compound  symmetry  system  theory  remark  theoretical band gap [eV]  measured
Au2Sr4O  P2_1/m, monoclinic  in the Ba4Au2O lattice  vdW-DF-C09  -  0.0  -
CrGa  Pm-3m  +1.6% uniaxial strain along [111], other dimensions held  MS0  -  0.0  -
SnPd5Mg  P4/mmm, tetragonal  -  HSEsol  -  0.0  -
CuMoO4  Cmcm  +2.4% uniaxial strain along [100]  HSE06  -  3.5  -
nickelphosphide (Ni3P)  -  uniaxially strained by -1.2% along [001]  MS2  -  0.0  unstrained Ni3P (I-4): band gap 0 eV (a metal, no gap)
Sn6Ge7Pb3  Pm, monoclinic  -  vdW-DF-C09  -  0.0  -
NpFe2Si2  I4/mmm  +3% biaxial strain in the (001) plane  PBEsol  -  0.0  -
NaCl-type CdS  -  -  PBEsol  doubtful: the gap is so narrow that the bands may be crossed or inverted  0.1  CdS (P63mc): band gap 2.58 eV (at 1.3 K)
AlZn2NSe2  Cmc2_1, orthorhombic  -  HSE06  -  2.8  -
MnCaBaO4  I4mm, tetragonal  -  r2SCANh  -  1.8  -
Al4N2AsSb  Pmm2, orthorhombic  -  PBEsol  -  0.0  -
Ir3MoTa4  I4/mmm, tetragonal  -  MVS  -  0.0  -
AlScYLaO6  R3, rhombohedral  uniaxially strained by -1.5% along [11-20]  r²SCAN  -  4.9  -
Pb3ZnTe4  P-43m  -  HSE06  -  0.3  -
Ruddlesden–Popper Ti2Sr3O7  I4/mmm, tetragonal  (100) biaxial strain, ε∥ = +1.5%, ε⊥ = 0  vdW-DF-cx  -  1.9  unstrained Ti2Sr3O7 (I4/mmm): band gap 3.14 eV (powder, UV-visible diffuse reflectance)
HfIrAg  Cmcm  -  r²SCAN  -  0.0  -